Computed values

compound	symmetry	system	theory	remark	result	measured
Hf2ZrPd4Si4	C2/m	neutral Hf-on-Pd antisite defect, relative to the pure elements, supercell of 33 atoms	hybrid DFT (HSE06)	doubtful: it includes the strain energy of another functional's geometry	E_f 2.49 eV	-
MnTiVSe4	P1	Zr substituting for Ti, 1 in 4	r2SCAN+rVV10	-	total spin magnetic moment of the cell 0.000 μ_B; max. atomic spin moment ms 4.401 μ_B	-
Ti5Pd	Cmmm	Ti-site vanadium (site 2 of 3), 1 of 20 replaced	DFT (PBEsol)	-	density of states within about 0.4 eV of the Fermi energy 1.413 states/eV per atom	-
Hf2MoGa5	I4/mmm	neutral Mo vacancy, relative to the pure elements, supercell of 32 atoms	SOGGA11	doubtful: it includes the strain energy of another functional's geometry	E_f -0.31 eV	-
CoNi3Cu2	Pmn21	(100) surface, 4.9 Å film	hybrid DFT (HSE06)	doubtful: it includes the strain energy of another functional's geometry	surface energy σ 1.74 J m-2	-
cubic CaSiO3 perovskite	Pm-3m	Ca-site Pb, 12.5% Pb-doped	GLLB-SC	-	calculated largest spacing between adjacent energy levels near the Fermi level 6.694 eV; calculated energy separation between the highest filled and lowest empty states 6.694 eV	-
ReGaSi(110) surface	P4/nmm	slab thickness = 6.7 Å	DFT (PBEsol)	-	calculated energy gap 0.00 eV	-
chalcopyrite MgSiP2	I-42d	-	evGW0@r2SCAN	-	calculated largest spacing between adjacent energy levels near the Fermi level 1.853 eV; calculated energy separation between the highest filled and lowest empty states 1.853 eV	band gap = 2.34 eV (chalcopyrite, UV-vis-NIR transmittance)
Ti2RuNi2Al5	P4/mmm	Al-site Cd (13-fold site), 1 of 20 replaced	hybrid DFT (HSE06)	-	density of states within about 0.4 eV of the Fermi energy 0.418 states/eV per atom	-
BaPb3(0001) surface	R-3m	slab thickness = 5.7 Å	HSE12s	doubtful: it includes the strain energy of another functional's geometry	surface energy σ 0.33 J m-2	-
PtSeTe	P3m1	Pt-site Fe (site 2 of 4), 6.25% Fe-doped	hybrid DFT (HSE06)	-	total spin magnetic moment of the cell 0.007 μ_B; max. atomic spin moment ms 0.015 μ_B	-
Ta2Ni3(110) surface	P4/nmm	slab thickness = 4.4 Å	r2SCAN+rVV10	-	vacuum work function 4.69 eV	-
RhPt4(10-11) surface	R-3m	slab thickness = 4.8 Å	DFT (PBEsol)	-	density of states within about 0.2 eV of the Fermi energy 1.578 states/eV per atom	-
Nb3N	Pnma	(001) surface, 8.1 Å film	r2SCAN+SOC	-	surface energy σ 2.69 J m-2	-
CoPtNi2Al4	I4/mmm	Al-site Si, 1 of 16 replaced	DFT (PBEsol)	-	unit cell dimension a 5.876 Å; cell length c 5.717 Å; ⟨dNN⟩ (dopant site, 8-fold coordination) 2.456 Å; per-atom volume change ΔV/V0 -0.465 %	-
B2 IrAl	Pm-3m	Ir-site As, 1 of 16 replaced	BEEF-vdW	-	substitution energy 3.59 eV	-